Simulation summary

## Pd4SrSb2 [P42/mnm]
DFT-r2SCAN results
volume: 20.2 Å³ per atom

## NbTi3O8 [P2/m]
DFT-r2SCAN results
volume: 10.8 Å³ per atom

## ordered GaSb0.5P0.5 [P-4m2]
DFT-HSE06 results
volume: 24.4 Å³ per atom

## Ga3CoYGe [Cmcm]
DFT-r2SCAN results
volume: 16.8 Å³ per atom

## Co5Fe4 [I4/mmm]
DFT-r2SCAN results
volume: 11.3 Å³ per atom

## Ga3CuAs2Se2 [P-4m2]
r2SCAN+rVV10 results
volume: 22.0 Å³ per atom

## Co6(P3O10)(P2O7)2 [P21/m]
r2SCAN+U results
volume: 11.5 Å³ per atom

## AlZnON [Pmc21]
r2SCAN+rVV10 results
volume: 10.9 Å³ per atom

## InTi2N MAX phase
DFT-r2SCAN results
volume: 14.3 Å³ per atom

## NbCoLaCaO6 [Pc]
DFT-HSE06 results
volume: 12.3 Å³ per atom

## Ti11Ba4O26 [P1]
r2SCANh results
volume: 12.9 Å³ per atom

## MgZn2Te3 [Cc]
DFT-r2SCAN results
volume: 30.3 Å³ per atom

## Er2Na2B2SeO10 [P21/c]
DFT-r2SCAN results
volume: 11.3 Å³ per atom

## AgBaSeF [P4/nmm]
HSE06+D3 results
volume: 21.3 Å³ per atom

## InAuYb [P-62m]
DFT-r2SCAN results
volume: 23.0 Å³ per atom
experiment: volume 23.02 Å³/atom (diffraction)

## MnTi3 [Fm-3m]
DFT-r2SCAN results
volume: 16.5 Å³ per atom

## Zr5CuSb3 [P63/mcm]
DFT-r2SCAN results
volume: 20.8 Å³ per atom

## Ti3MnLi2O8 [P31c]
r2SCAN+U results
volume: 10.7 Å³ per atom

## parkerite-type Bi2Rh3S2
r2SCAN+rVV10 results
volume: 19.7 Å³ per atom

## CuMoTi2 [Fm-3m]
DFT-r2SCAN results
volume: 14.9 Å³ per atom

## SnSb2O5 [Pnma]
r2SCAN+rVV10 results
volume: 15.2 Å³ per atom

## Ca2MnTiO6 [P21/c]
r2SCAN+U results
volume: 10.7 Å³ per atom

## D023-Ga3Zr
vdW-DF-cx results
volume: 16.9 Å³ per atom

## barium orthoborate [R-3c]
DFT-r2SCAN results
volume: 16.1 Å³ per atom